First-principles data

Compound & Symmetry & Method & Volume per atom [Å3/atom] & experiment \\
\hline
orthorhombic tantalum vanadium nitride (TaVN$_{2}$) & Amm2 & SevenNet-0 (machine-learned potential) & 10.1 & - \\
monoclinic Rb$_{2}$N$_{2}$O$_{3}$SeS$_{2}$ & Pm & AM05 & 24.2 & - \\
monoclinic rubidium palladium platinum carbide (Rb$_{4}$PdPtC$_{4}$) & C2/m & PBEsol & 25.8 & - \\
tetragonal barium iron phosphide (BaFe$_{2}$P$_{2}$) & I4/mmm & SevenNet-l3i5 (machine-learned potential) & 18.1 & volume = 18.35 Å³/atom (diffraction) \\
monoclinic Cd$_{5}$PbSe$_{5}$Te & Cm & PBE & 32.6 & - \\
trigonal magnesium zinc selenide (MgZnSe$_{2}$) & P3m1 & PBE & 25.2 & - \\
orthorhombic CdRb$_{2}$I$_{3}$Cl & Immm & PET-MAD-S 1.6 (machine-learned potential) & 41.0 & - \\
CuPt-ordered AlGaAs$_{2}$ & R3m & PET-OMat-S+D3(BJ) (machine-learned potential) & 22.9 & - \\
orthorhombic tantalum titanium carbide (Ta$_{2}$TiC$_{3}$) & Immm & PBE & 10.9 & - \\
A-type Y2O3 & P-3m1 & MACE-MPA-0 (machine-learned potential) & 13.9 & Y2O3 (Ia-3): volume = 14.81 Å³/atom (diffraction) \\
Cs2Tl2Cl3F3 & R3m & PBE & 29.1 & - \\
orthorhombic LiNaH$_{4}$O$_{2}$Cl$_{2}$ & Cmcm & PBE & 13.1 & - \\
thiospinel Ti$_{2}$CuS$_{4}$ & Fd$\bar{3}$m & PBEsol & 17.3 & volume = 17.89 Å³/atom (293 K, diffraction) \\
monoclinic NbTaYLaO$_{8}$ & P2 & SevenNet-l3i5 (machine-learned potential) & 13.4 & - \\
LiAg3 & I4/mmm & MACE-MPA-0 (machine-learned potential) & 17.3 & - \\
Gd2BiO2 & I4/mmm & MACE-MPA-0 (machine-learned potential) & 21.2 & - \\
LiAgTaNbO6 & R3 & SevenNet-l3i5 (machine-learned potential) & 12.1 & - \\
nickeline (NiAs) & P6$_{3}$/mmc & MACE-MPA-0 (machine-learned potential) & 14.6 & volume = 14.07 Å³/atom (diffraction) \\
rhombohedral scandium aluminum gallium oxide (Sc$_{2}$AlGaO$_{6}$) & R3 & PBE & 10.7 & - \\
TiPtSi & F-43m & MACE-MPA-0 (machine-learned potential) & 17.1 & - \\
trigonal HfZr$_{3}$Mn$_{8}$ intermetallic & P3m1 & PET-OMat-S (machine-learned potential) & 14.3 & - \\
monoclinic copper indium fluoride (CuInF$_{4}$) & C2/m & PET-MAD-S 1.6 (machine-learned potential) & 14.1 & - \\
monoclinic niobium vanadium carbide (Nb$_{4}$V$_{2}$C$_{3}$) & C2/m & MACE-MPA-0 (machine-learned potential) & 13.2 & - \\
monoclinic PbGeO$_{2}$ & Pc & LDA & 16.5 & - \\